DFT results

Crystal, Symmetry, Functional, evGW0 direct band gap [eV], measured
AgZnGaS3, I-42d, evGW0 from r2SCAN, 2.70, -
CsGeIO6, P312, evGW0 from r2SCAN, 6.29, -
Li2BeSiO4, Pc, evGW0 from r2SCAN, 10.45, -
ordered AgIn0.5Ga0.5O2, P2/m, evGW0 from r2SCAN, 2.11, -
In2AlAsSe3, Cm, evGW0 from r2SCAN, 1.82, -
1T-hafnium(IV) selenide, P-3m1, evGW0 from r2SCAN, 2.63, "smallest direct gap = 2.02 eV (1T, reflectivity)"
KLaSi(CN2)4, P21212, evGW0 from r2SCAN, 7.40, -
In2GeS4, C2/m, evGW0 from r2SCAN, 1.89, -
zinc blende aluminum monophosphide, -, evGW0 from r2SCAN, 4.56, "smallest direct gap = 3.62 eV (zincblende, 300 K, excitonic gap, photoluminescence)"
ordered Ge0.5Si0.5S2, I-4, evGW0 from r2SCAN, 4.59, -
HP3-silicon(IV) sulfide, -, evGW0 from r2SCAN, 4.97, -
ZnAlON, Pmc21, evGW0 from r2SCAN, 4.81, -